DFT results

Q: What does r2SCAN+rVV10 give for yttrium chloride (#176)?
A: The volume per atom is 23.5 Å3/atom.
Experiment gives YCl3 (C2/m) a volume of 31.05 Å³/atom (diffraction).

Q: What does r2SCAN+rVV10 give for Ga3IrS3 (#8)?
A: The frequency of the lowest Γ-point optical mode is 112 cm⁻¹ and the highest Γ-point phonon frequency including LO–TO splitting is 391 cm⁻¹.

Task: estimate the r2SCAN result for Ba2TiNbO5S (#99).
Answer: density 5.67 g cm⁻³, energy relative to competing phases 106 meV per atom, crystal binding energy relative to isolated atoms 6.19 eV atom⁻¹ and total density of states (TDOS) at E_F 0.16 per eV per atom

Q: What does r2SCAN+rVV10 give for CsAu3Cd4 (#123)?
A: The spin polarization of the current (negative for minority spin) is 0.0 %, the Fermi velocity (RMS average) is 7.52 10⁵ m/s, the smallest principal plasma frequency is 4.26 eV, the bulk resistivity times mean free path, ρ_0λ is 18.8 10⁻¹⁶ Ω m², the best-axis resistivity scaling figure of merit ρ_0 × λ is 17.1 10⁻¹⁶ Ω m² and the (ρλ)_max (worst axis) is 23.4 10⁻¹⁶ Ω m².

Q: What does a learned potential, harmonic, on a structure that the potential relaxed and DFT didn't give for NaBe4P3 (#63) (element: Na)?
A: The frequency of the softest zone-centre optic mode with a machine-learning interatomic potential (negative when imaginary) is 106 cm⁻¹, the highest Γ-point phonon frequency without LO-TO splitting (machine-learning potential) is 635 cm⁻¹, the minimum phonon frequency over cell-doubling q-points with a machine-learned interatomic potential (negative values denote imaginary frequencies) is 75 cm⁻¹, the most negative phonon frequency (MLIP, 0 if no imaginary modes) is 0 cm⁻¹, the upper limit of the phonon spectrum predicted by an ML potential is 650 cm⁻¹ and the average vibrational frequency calculated with a machine-learned force field is 352 cm⁻¹.

Q: What does r2SCAN+D4 give for NeAs2 (#194) (remark: or more)?
A: The m_h* along the heaviest direction is 50 m0.

Task: estimate the r2SCAN+rVV10 result for NaBaSb (#62).
Answer: density 4.53 g cm⁻³, energy relative to competing phases -77 meV per atom and crystal binding energy relative to isolated atoms 3.12 eV atom⁻¹

Task: estimate the r2SCAN result for YbPb (#123).
Answer: electron-phonon resistivity at room temperature along the direction of highest conductivity 12.27 μΩ cm, electrical resistivity anisotropy ratio (max/min) 2.26, electrical resistivity due to phonon scattering at 77 K, calculated with Ziman's formula and the r2SCAN functional 3.49 μΩ cm and phonon-limited temperature coefficient of resistivity α (r2SCAN, 300 K) 0.338 % per K

Q: What does r2SCAN give for NaAlVO4F (#15)?
A: The magnetization M is 0.00 μB per atom.

Task: estimate the r2SCAN result for LiBaLuS3 (#12).
Answer: formation energy per atom -2.20 eV atom⁻¹

Task: estimate the HSE06 result for Bi2CdS4 (#12).
Answer: computed direct gap E_g^dir 2.18 eV

Task: estimate the r2SCAN result for MgAu2Sn (P4/mmm).
Answer: formation energy per atom -0.29 eV atom⁻¹

Task: estimate the r2SCAN+rVV10, from the Fermi surface result for Ti7C4O4 (#156).
Answer: mean plasma energy ħω_p 3.61 eV

Q: What does r2SCAN+rVV10 give for PbBi2OS3 (P4/nmm)?
A: The m_h* along the heaviest direction is 34.08 m0, the VB1–VB2 splitting at the VBM is 0.20 eV, the closest approach in energy of the next band to the lowest conduction band in the vicinity of the CBM is 0.00 eV, the minimum splitting between the top two valence bands near the VBM is 0.00 eV and the max(⟨m_e*⟩, ⟨m_h*⟩) is 0.38 m0.

Q: What does PBEsol give for RbInH3 (#221)?
A: The magnetization M is 0.00 μB per atom.

Task: estimate the r2SCAN result for silver mercury iodide (#4).
Answer: density 5.61 g cm⁻³ and crystal binding energy relative to isolated atoms 1.92 eV atom⁻¹
Experiment gives Ag2HgI4 (α (tetragonal)) a density of 6.02 g/cm³.

Q: What does self-consistent phonons (a learned potential corrected by r2SCAN+rVV10, on DFT's structure as the potential relaxed it when warm) give for Na2LiPr3Cl12 (#1) (temperature: 300)?
A: The lowest static phonon frequency in the supercell at room temperature (SCPH, r2SCAN-corrected potential) is 16 cm⁻¹, the static ω of the softest cell-doubling phonon (T = 300 K, SCPH, r²SCAN-corrected ML potential) is 17 cm⁻¹, the static frequency of the lowest-lying zone-centre optic mode at room temperature by SCPH with an interatomic potential corrected to the r2SCAN level is 22 cm⁻¹, the static ω of the lowest optical phonon at Γ (if polar, T = 300 K, SCPH, r²SCAN-corrected ML potential) is 22 cm⁻¹, the SCPH anharmonicity parameter σ at room temperature with an interatomic potential corrected to the r2SCAN+rVV10 level is 0.34 and the SCPH lattice vibrational free energy at room temperature (r2SCAN-corrected machine-learned force field) is -27.0 meV per atom.

Task: estimate the HSE06 result for tantala (#5).
Answer: computed direct gap E_g^dir 4.42 eV
In experiments on Ta2O5 (Amm2), the band gap is 4.0 eV (powder, diffuse reflectance).

Task: estimate the r2SCAN result for La2Th (#166).
Answer: volume per atom 35.5 Å3/atom

Task: estimate the r2SCAN+rVV10 result for SrZnSnSe4 (#23).
Answer: energy relative to competing phases 33 meV per atom

Task: estimate the PBEsol result for Pt3Hg (P4/mmm).
Answer: electron-phonon resistivity at room temperature along the direction of highest conductivity 13.70 μΩ cm, electrical resistivity anisotropy ratio (max/min) 1.87, resistivity due to phonon scattering at 77 K, calculated with Ziman's formula 3.31 μΩ cm, phonon-limited TCR at room temperature 0.35 % per K, Drude relaxation time at room temperature 8.8 fs and plasma frequency (PBEsol) 5.85 eV

Q: What does HSE06 with spin-orbit coupling give for KHgBi (#187)?
A: The bandgap calculated using HSE06 with SOC is 0.63 eV.

Task: estimate the PBEsol, Reuss's bound at 300 K result for Zr5Si3C (#193).
Answer: Reuss-averaged bulk modulus at room temperature (PBEsol) 145.8 GPa

Q: What does HSE06 give for KPb2Se2Br (#139)?
A: The computed direct gap E_g^dir is 1.63 eV.